First-principles data

crystal  space group  case  functional  remark  result  experimental value
TiSi2C3  Pmm2  -  HSE06  -  ρ 3.474 g/cm^3; mean nearest-neighbor separation 1.911 angstrom; cell parameter a 3.137 angstrom; lattice constant b 9.473 angstrom; unit-cell parameter c 4.506 angstrom; ⟨dNN⟩ (Ti site, 4-fold coordination) 2.010 angstrom  -
Na2SrPbCl6  R3  -  DD-RSH-CAM+SOC  -  calculated Eg 6.4 eV  -
HfNbCSn  P63mc  -  r2SCAN  -  enthalpy of formation -0.7 eV/atom  -
AuAg5Ti2  Cmmm  -  LDA  doubtful: it includes the strain energy of another functional's geometry  energy of mixing ΔE_mix (reference states: TiAu3 and TiAg3, both in space group I4/mmm) -3.422 meV/atom  -
IrNaCs2O6  Fm-3m  -  TASK  doubtful  hole effective mass (harmonic mean over directions) 5.831 m_e  -
Mg4BeSSe4  R3m  -  HSE06  -  lowest zone-center optical phonon frequency (negative if imaginary) 35.98 cm^-1  -
SrGeF6  Fm-3m  -  LAK  doubtful: it includes the strain energy of another functional's geometry  enthalpy of formation -3.3 eV/atom  -
CuMgO2  Cmme  ε_[010] = +1.5%, uniaxial  PBEsol+U  -  N(E) within ~0.2 eV of EF 0.252 states/eV per atom  -
MgRbSb  P4/nmm  -  PBEsol  without LO-TO splitting  maximum zone-center phonon frequency (no LO-TO splitting) 259 cm^-1  -
K6B2AsP3  P1  -  MACE-MPA-0 (machine-learned potential)  -  enthalpy of formation -0.4 eV/atom  -
r-BN  R3m  +3% uniaxial strain along [11-20], other dimensions held  HSE06+BSE  -  binding energy Eb of the lowest-energy direct exciton 0.831 eV; lowest bright exciton energy 5.077 eV; refractive index at 589 nm including excitonic effects 2.226  unstrained BN (cubic, F-43m): refractive index = 2.12; unstrained BN (hexagonal, P63/mmc): exciton binding energy = 150 meV (approximate)
PbLiNaGeS4  I-4  -  mBEEF  -  atomic volume 22 Å³/atom  -
SnIn4Sb  P4mm  -  PBEsol  without LO-TO splitting  maximum zone-center phonon frequency (no LO-TO splitting) 127 cm^-1  -
CuY2La  P4mm  -  SevenNet-l3i5 (machine-learned potential)  without LO-TO splitting  maximum zone-center phonon frequency (no LO-TO splitting) 128 cm^-1  -
AlScSi2O7  C2  -  PBE0  -  calculated Eg 7.4 eV  -
Bi2O2Se  I4/mmm  +1% biaxial strain in the (100) plane  PET-OMat-S (machine-learned potential)  -  atomic volume 19 Å³/atom  unstrained Bi2O2Se (I4/mmm): volume = 18.49 Å³/atom (diffraction)
GaNb2C  R-3m  -  r2SCAN  -  room-temperature resistivity 33 micro-ohm cm  -
Zn2GeO4  I-42m  -  r2SCAN0  -  calculated minimum direct energy gap 5.070 eV  Zn2GeO4 (R-3): band gap = 4.68 eV
AlNi6Ta  P4/mmm  -  MACE-MPA-0 (machine-learned potential)  -  modulus of rigidity (Hill average) 101.2 GPa; modulus of elasticity (Hill average) 259.7 GPa; c11 297.0 GPa; c12 149.0 GPa; c13 158.9 GPa; c33 266.3 GPa  -
1T-TaSe2  -  ε_[11-20] = -1.6%, uniaxial  HSE06+D3(BJ)  without LO-TO splitting  maximum zone-center phonon frequency (no LO-TO splitting) 291 cm^-1  -
MoSi  Pm-3m  -  LDA  -  calculated Eg 0.0 eV  -
MgCaSrPSb  Cmc21  -  r2SCAN  -  average ε∞ 7.885; directionally averaged long-wavelength refractive index 2.808  -
AlZr2  I4/mcm  -  r2SCAN  without LO-TO splitting  maximum zone-center phonon frequency (no LO-TO splitting) 363 cm^-1  -
Ga2AgKS4  I-42m  -  PBE0  -  calculated Eg 2.8 eV  -
ordered TiSSe0.5Te0.5  P3m1  -  r2SCAN+rVV10  -  atomic volume 22 Å³/atom  -
In2Pt2Sr  I4/mmm  -  PET-OMat-S (machine-learned potential)  -  lowest zone-center optical phonon frequency (negative if imaginary) 73.12 cm^-1  -
Y2LaSi6  R-3m  -  r2SCAN  -  atomic volume 20 Å³/atom  -
K2Cs2OIBr  I4mm  -  evGW0@PBEsol  -  calculated Eg 3.2 eV  -
Ga5InNPAs4  Pmm2  -  r2SCAN  doubtful: the gap is so narrow that the bands may be inverted  hole effective mass (harmonic mean over directions) 0.082 m_e  -
AgRbTe  P63/mmc  in the CsAgTe lattice  HSE06  -  calculated Eg 1.1 eV  -
beta-TeO3  -  -  SCAN  -  calculated minimum direct energy gap 1.902 eV  -
L12 Fe3Ga  Pm-3m  -  PBEsol  -  lowest zone-center optical phonon frequency (negative if imaginary) 193.6 cm^-1  -